| compound | space group | observed | functional | atomic volume [Å^3/atom] |
|---|---|---|---|---|
| Zn2TiO4 | Imma | Zn2TiO4 (P4322): volume 10.81 Å³/atom (diffraction) | DFT-HSE06 | 10.8 |